DFT results

We ran DFT-PBEsol on GaSbTeZn [R3m, no. 160] and found that its average volume per atom is 28.3 Å3/atom.
When Al$_4$Cu [R$\bar{3}$m, no. 166] is calculated with EAM (force field), the average volume per atom is 15.7 Å3/atom.
Measurements on MnRh (Pm-3m) find a volume of 14.10 Å³/atom (diffraction). When MnRh [Pmma, no. 51] is calculated with DFT (r2SCAN) (remark: doubtful: it relaxed to a cell whose proportions differ from the given one's by over 8%), the average volume per atom is 13.9 Å3/atom.
We ran DFT-PBEsol on AlLi$_2$O$_4$Rh [P2/m, no. 10] and found that its average volume per atom is 8.7 Å3/atom.
We ran rVV10 on Al$_4$S$_3$Se$_3$ [Cm, no. 8] (uniaxial [001] strain of -1%) and found that its average volume per atom is 21.8 Å3/atom.
When AuGaMgSr [R3m, no. 160] is calculated with rVV10, the average volume per atom is 25.8 Å3/atom.
We ran PET-OMat-S (machine-learned potential) on BaO$_6$PtW [P312, no. 149] and found that its average volume per atom is 16.0 Å3/atom.
When Au$_3$V [R$\bar{3}$m, no. 166] is calculated with DFT-PBEsol, the average volume per atom is 16.6 Å3/atom.
We ran DFT-PBEsol on N$_6$Ta$_5$W [P$\bar{6}$, no. 174] and found that its average volume per atom is 11.1 Å3/atom.
When Pt2Cu3Ag3 [Fmmm] is calculated with hybrid DFT (HSE06), the average volume per atom is 14.9 Å3/atom.
When AlGe$_2$Sb [I$\bar{4}$2d, no. 122] ((001) biaxial strain, ε = +1.6%) is calculated with DFT (r2SCAN), the average volume per atom is 26.9 Å3/atom.
As measured, unstrained CdSe (P63mc) has a volume of 28.05 Å³/atom (diffraction). We ran DFT-PBEsol on rock-salt cadmium(II) selenide ((001) biaxial strain, ε = +1%) and found that its average volume per atom is 22.6 Å3/atom.
We ran vdW-DF3-opt1 on Al$_4$AsB$_2$Sb$_5$ [P3m1, no. 156] and found that its average volume per atom is 24.5 Å3/atom.
When SrMgAl4 [P6/mmm] (-1% uniaxial strain along [11-20]) is calculated with SCAN, the average volume per atom is 22.2 Å3/atom.
We ran hybrid DFT (HSE06) on HfRu$_3$TaTi [P3m1, no. 156] and found that its average volume per atom is 15.5 Å3/atom.
We ran rVV10 on Ti3S3Se2Te [R3] and found that its average volume per atom is 22.2 Å3/atom.